Bi substituting for Se (site 2 of 3) in Pt3SSe5 (space group R3) (5% Bi) was studied in DFT (LDA), where its DOS within ~0.4 eV of E_F equals 0.236 states/eV per atom.

A substitutional As impurity at the Se site (As_Se) (next to 2 Cd and 2 Hg) in ordered Cd₀.₇₅Hg₀.₂₅S₀.₅Se₀.₅ (space group Pmm2) (1 in 8) was studied in DFT (PBE), where its theoretical HOMO-LUMO energy gap ΔE_HL equals 0.000 eV.

Within hybrid DFT (HSE06), ordered Sc₀.₅Al₀.₅N(112̄0) surface (space group P3m1) (6.7 Å film) is found to have a VBM depth below vacuum of 5.1 eV.

Within HSE06@PBE, scheelite-type PbMoO₄(001) surface (12.3 Å film) is found to have a VBM depth below vacuum of 8.1 eV.

Within DFT (PBEsol), a nanosheet of ordered InBr₀.₅Cl₀.₅ is found to have a cell parameter a of 4.385 angstrom, a ⟨d_NN⟩ of 2.878 angstrom, a distance between the outermost atomic planes of 3.463 angstrom, an avg. distance from Cl to its 5 NNs of 3.098 angstrom and an avg. distance from Br to its 5 NNs of 3.102 angstrom.

Within DFT (PBEsol), a nanosheet of InSb₃Se₃TeS₂ is found to have a mixing enthalpy ΔH_mix with respect to InSb₃Se₃Te₃ and InSb₃Se₃S₃ in the same 2D structure of 25.49 meV per atom.

Within DFT (PBE), a substitutional In impurity at the Al site (In_Al) in AlBN₂ (space group P4̄m2) (1 in 8) (remark: doubtful: it includes the strain energy of another functional's geometry) is found to have a substitutional energy of 4.9 eV.

A nanosheet of ordered Sn₀.₅Ge₀.₅Bi₂Te₄ (space group Cm) (1 layer) was studied in HSE06@PBE (remark: doubtful), where its electron affinity χ equals 4.7 eV.

Within DFT (r2SCAN), ordered Si₀.₅Sn₀.₅ (space group Cm) is found to have a heat of formation of 0.1 eV per atom.

The neutral B interstitial (Bᵢ) in NiAs-type NiTe (space group P6₃/mmc) (under +0.5% of biaxial strain in the (0001) plane, 32-atom cell) was studied in DFT (PBE), where its DOS within ~0.4 eV of E_F equals 0.619 states/eV per atom.

Tl3AsO4 (space group P63) was studied in DFT (PBE), where its theoretical max. energy gap near E_F equals 2.602 eV and its theoretical HOMO-LUMO energy gap ΔE_HL equals 2.602 eV.

A neutral S-on-Mo antisite (next to 6 S) in Mo2S3Se (space group P3m1) (24-atom cell) was studied in DFT (LDA), where its theoretical HOMO-LUMO energy gap ΔE_HL equals 0.000 eV.

Within DFT (r2SCAN), a neutral B self-interstitial (Bᵢ) in BN (space group P6̄m2) (48-atom cell) is found to have a net spin magnetization integrated over the cell of 1 μB and a maximum atom-resolved spin moment of 0.168 μB.

A neutral vacancy on the S sublattice (V_S) (site 3 of 3) in ordered MoS₀.₇₅Se₁.₂₅ (space group P3m1) (36-atom cell, from the pure elements) was studied in rev-vdW-DF2, where its E_form equals 3.4 eV.

Within HSE06@PBE, Mg3ZnSe4 (space group R-3m) is found to have a theoretical max. energy gap near E_F of 1.744 eV and a theoretical HOMO-LUMO energy gap ΔE_HL of 1.744 eV.

BaSr₂Si₆N₂O₁₂ (space group P3̄) was studied in DFT (PBEsol), where its heat of formation equals -2.8 eV per atom.

marcasite FeTe₂(010) surface (space group Pnnm) (12.3 Å film) was studied in DFT (LDA) (remark: doubtful), where its E_surf equals 1.1 J m-2.

GaAs(110) surface (4.0 Å film) was studied in DFT (r2SCAN), where its E_surf equals 0.6 J m-2. In experiments on it, the surface energy is 0.86 J/m² (zinc-blende, (110) face).

Within r2SCAN+rVV10, FeB-type TiSi(100) surface (space group Pnma) (6.5 Å film) (remark: doubtful: so small a gap may close between the k-points) is found to have a theoretical energy gap of 0.0 eV. Experimentally, bulk TiSi (Pnma) has a band gap of 0 eV (metallic, no gap).

A neutral vacancy on the Si sublattice (V_Si) (site 7 of 11) in Ge₃Si₁₁ (space group R3m) (42-atom cell, Ge-rich) was studied in MACE-MPA-0 (machine-learned potential), where its E_form equals 2.0 eV.

Within DFT (PBE), ordered Cd₀.₈Hg₀.₂Te(100) surface (space group Imm2) (4.6 Å film) is found to have a theoretical energy gap of 2.0 eV. Measurements on bulk Cd0.8Hg0.2Te (alloy, F-43m) find a band gap of 1.05 eV (300 K, optical transmission).

The (100) surface of Ir3Ni2 (space group C2/m) (11.3 Å film) was studied in SevenNet-l3i5 (machine-learned potential), where its E_surf equals 2.6 J m-2.

Within DFT (PBEsol), ordered Zr₀.₅Ti₀.₅Si(100) surface (space group Pmn2₁) (7.4 Å film) is found to have a DOS within ~0.2 eV of E_F of 0.592 states/eV per atom.

Cd₂AsCl (space group R3m) was studied in PET-OMat-S (machine-learned potential), where its compression modulus equals 24 GPa.